DFT results

Task: estimate the r2SCAN+rVV10 result for Cs3Ru2Cl9 (R3m, #160).
Answer: mean atomic volume 27.4 Å³ per atom
Experimentally, Cs3Ru2Cl9 (P63/mmc) has a volume of 28.31 Å³/atom (diffraction).

Task: estimate the DFT (PBE) result for Cs2Ni3S4 (Fmmm, #69).
Answer: E_form -0.76 eV/atom

Task: estimate the r2SCAN meta-GGA result for Na3Tl(PO4)2 (C2/m).
Answer: crystal density 4.52 g/cm3, energy above the convex hull of competing phases -31 meV per atom and cohesive energy (E_coh) 4.65 eV/atom

Task: estimate the r2SCAN+U result for ScVO4 (Cmcm).
Answer: E_form -3.05 eV/atom

Task: estimate the r2SCAN+U result for MnNbF6 (P-1).
Answer: computed lowest direct bandgap 0.87 eV

Q: What does r2SCAN meta-GGA give for KCuZnTe2 (Cccm, #66)?
A: The mean atomic volume is 27.6 Å³ per atom.

Q: What does r2SCAN meta-GGA give for V2H (P-4m2, #115)?
A: The E_form is -0.15 eV/atom.

Q: What does r2SCAN meta-GGA give for Y3B10C4 (Amm2) (no spin)?
A: The mean atomic volume is 10.4 Å³ per atom.